Within Boltzmann equation in r2SCAN, monoclinic beryllium arsenide BeAs2 (C2/c) (temperature: 300) is found to have an avg. lattice thermal conductivity (LTC) at 300 K with the r2SCAN meta-GGA of 44.92 W m⁻¹ K⁻¹, a κ_lat along the lowest-conductivity axis (T = 300 K, BTE, r²SCAN) of 39.63 W m⁻¹ K⁻¹, a ratio of κ_L in the most conductive direction to that in the least conductive at 300 K (Boltzmann transport, r²SCAN) of 1.23, a mean phonon Γ/ω (r2SCAN, 300 K) of 0.3 % and a r2SCAN BTE coherent share of κ_lat at 300 K of 0.36 %.

Mg3H4O (R-3m) was studied in r2SCAN+rVV10, where its average volume per atom equals 11 Å^3/atom.

Re9Ir (Amm2) was studied in r2SCAN, where its R(58.4 nm) from TDDFT equals 47.8 %, its R(30.4 nm) from TDDFT equals 0.33 %, its TDDFT absorption depth at 58.4 nm equals 4.0 nm and its TDDFT absorption depth at 30.4 nm equals 34.0 nm.

Within Boltzmann equation in the hybrid HSE06, orthorhombic iron chromium oxide FeCrO3 (Pna21) is found to have a ratio of coherences' conductivity κ_C to total lattice thermal conductivity at 300 K (Boltzmann equation, HSE06) of 4.41 % and a mode-averaged relative phonon linewidth ⟨Γ/ω⟩ (HSE06 + BTE, 300 K) of 0.88 %.

Within r2SCAN0, wurtzite MgO (P63mc) is found to have a computed direct gap E_g^dir of 6.41 eV, a theoretical density of 2.89 g cm⁻³ and an energy relative to competing phases of 128 meV per atom. In the lab, MgO (Fm-3m) shows a band gap of 7.83 eV. In the lab, MgO (periclase, Fm-3m) shows a density of 3.5 g/cm³.

LiAl2NbN4 (P21) was studied in r2SCAN, where its bulk elastic modulus equals 139 GPa.

Within HSE06+D3, rhombohedral As2SSe2 (R-3m) is found to have an average volume per atom of 21 Å^3/atom.

Within r2SCAN, cubic BN (Pm-3n) is found to have a total magnetic moment per atom of 0.0 μ_B/atom.

GaGeSbO6 (P42nm) (temperature: 300, bands: hse06, carriers: electrons, doping: 19) was studied in AMSET (r2SCAN's bands fitted to HSE06's, with spin-orbit coupling), where its μ_n at 300 K from AMSET equals 312 cm²/Vs, its second-best-axis μ_n at 300 K computed with AMSET equals 292 cm²/Vs, its POP share of the total electron scattering rate at 300 K (pure crystal) equals 92 %, its polar optical phonon scattering rate of electrons in the pure crystal at 300 K equals 19.4 per ps, its electron mobility at n = 10¹⁹ cm⁻³ and 300 K (AMSET) equals 180 cm²/Vs and its electrical conductivity at an electron concentration of 10¹⁹ cm⁻³ and 300 K (AMSET) equals 289 S/cm.

Within r2SCAN, tetragonal MgO6SnTe (P42nm) is found to have a total magnetic moment per atom of 0.0 μ_B/atom.

A (11-26) slab of rhombohedral silver indium sulfide AgInS2 (R-3m) was studied in r2SCAN, where its γ_surf equals 0.4 J m⁻².

cubic titanium nickel phosphide Ti3Ni20P6 (Fm-3m) was studied in PBEsol, where its degree of current spin polarization (negative when minority-spin dominated) equals 0.00 %.

Within r2SCAN+rVV10, orthorhombic zinc telluride ZnTe (Cmcm) is found to have a degree of current spin polarization (negative when minority-spin dominated) of 0.00 %, a root-mean-square Fermi speed ⟨v_F²⟩^(1/2) of 7.23 10⁵ m/s, a lowest plasma frequency ω_p along any direction of 2.65 eV, a ρλ product of 25.0 10⁻¹⁶ Ω m², a product of bulk resistivity and mean free path along the most favourable axis of 18.9 10⁻¹⁶ Ω m² and a resistivity–mean free path product along the least favorable axis of 55.5 10⁻¹⁶ Ω m².

triclinic yttrium actinium scandium oxide Y7Ac8ScO24 (P-1) was studied in r2SCAN, where its total magnetic moment per atom equals 0.0 μ_B/atom.

tetragonal BLiO2 (I-42d) was studied in r2SCAN, where its total magnetic moment per atom equals 0.0 μ_B/atom.

VCoB3 (Cmcm) was studied in r2SCAN, where its degree of current spin polarization (negative when minority-spin dominated) equals 0.00 %, its lowest plasma frequency ω_p along any direction equals 2.70 eV, its maximum plasma frequency over all directions equals 4.11 eV, its ρλ product equals 13.8 10⁻¹⁶ Ω m², its product of bulk resistivity and mean free path along the most favourable axis equals 10.6 10⁻¹⁶ Ω m² and its resistivity–mean free path product along the least favorable axis equals 29.4 10⁻¹⁶ Ω m².

Within r2SCAN, Ga8Sn2O15 (C2/c) is found to have a total magnetic moment per atom of 0.0 μ_B/atom.

A (110) slab of monoclinic O5P2 (C2/c) was studied in r2SCAN, where its γ_surf equals 0.6 J m⁻².

Within r2SCAN, hexagonal Mn-Ir compound Mn3Ir (P63/mmc) is found to have a max. atomic moment of 3.75 Bohr magnetons, a μ_0M_s of 0.83 T, a modulus of the electron spin polarization P(E_F) of 33 % and an energy by which FM order is favored over the best competing order of -333 meV per magnetic atom. In the lab, Mn3Ir (L12 (AuCu3 type), Pm-3m) shows an ordered moment of 2.6 μB (for Mn).

Within r2SCAN+rVV10, a (100) slab of orthorhombic AsP2Ru3Ti3 (Pnma) is found to have a vacuum work function of 4.1 eV.

orthorhombic zinc beryllium selenide Zn2BeSe3 (Imm2) was studied in r2SCAN+rVV10, where its total magnetic moment per atom equals 0.0 μ_B/atom.

Within r2SCAN+rVV10, β-BiO4Ta is found to have a computed bandgap energy of 3.3 eV. When it is measured, the band gap is 2.77 eV (powder, UV-visible diffuse reflectance).

Within r2SCAN, nitratine (NaNO3) (R-3c) is found to have an E_f of -1.0 eV/atom. When it is measured, the formation enthalpy is -467.9 kJ/mol (298 K).

Within HSE06, rhombohedral AlB2MoO6 (R-3) is found to have a max. atomic moment of 1.81 Bohr magnetons, a μ_0M_s of 0.00 T and an energy by which FM order is favored over the best competing order of -11 meV per magnetic atom.